Simulation summary

VFeCoO4 in Imma, orthorhombic by DFT-r2SCAN → volume 10.4 Å³/atom
Ca2SrBr6 in R-3, rhombohedral by r2SCAN+rVV10 → formation energy -2.32 eV/atom
VLi3O4 in I-42m, tetragonal, gap: G0W0 by the Bethe-Salpeter equation (on r2SCAN's bands, from G0W0's gap) → calculated photon energy of the first bright exciton (counted from G0W0's gap) 4.50 eV
KVCl3 in P63/mmc by DFT-HSE06 → calculated least direct gap 4.39 eV
beta-V2O5 in P2_1/m, monoclinic by DFT-r2SCAN → electronic permittivity by r2SCAN 6.11 [experimental value: V2O5 (Pmmn): electronic permittivity = 4]
BrF3 in Cmc2_1, orthorhombic by DFT-r2SCAN → magnetic moment 0.00 μB/atom
U2BiN2 in I4/mmm, tetragonal by r2SCAN+rVV10 → volume 19.2 Å³/atom [experimental value: volume = 19.37 Å³/atom (diffraction)]
CuBi2PbO5 in P-1, triclinic by DFT-r2SCAN → largest atomic moment 0.62 μB, magnetisation 0.00 T, lead of parallel spins over the best other order -11 meV per magnetic atom
Mo2Sm2C3 in C2/m, monoclinic by the Hubbard-I limit (on PBEsol, with multiplets scaled to measurement) → height of the empty 4f level above the Fermi level 1.72 eV, valence of the lanthanide in the Hubbard-I limit 3
Ti2FeRh in Fm-3m by DFT-r2SCAN → magnetic moment 0.21 μB/atom
Ba4Sb2O9 in P6_3/mmc, hexagonal by DFT-r2SCAN → calculated least direct gap 3.74 eV
Si2SbH7 in Pmn2_1, orthorhombic by r2SCAN+D4 → lattice energy 46.7 kJ/mol
VOF in P2_1/c, monoclinic by DFT-PBE → formation energy -2.39 eV/atom
HfIn2Cl6 in P2_1/c, monoclinic by r2SCAN+rVV10 → magnetic moment 0.00 μB/atom
K2LiAlF6 in R-3m by DFT-PBE → density 2.84 g/cm³, energy above competing phases -22 meV/atom, cohesive energy 4.57 eV/atom [experimental value: K2LiAlF6 (high-temperature form, P3m1): density = 2.998 g/cm³ (single crystal, X-ray density, X-ray diffraction)]
FeRbBr3 in I4/mmm, tetragonal by DFT-r2SCAN → formation energy -1.21 eV/atom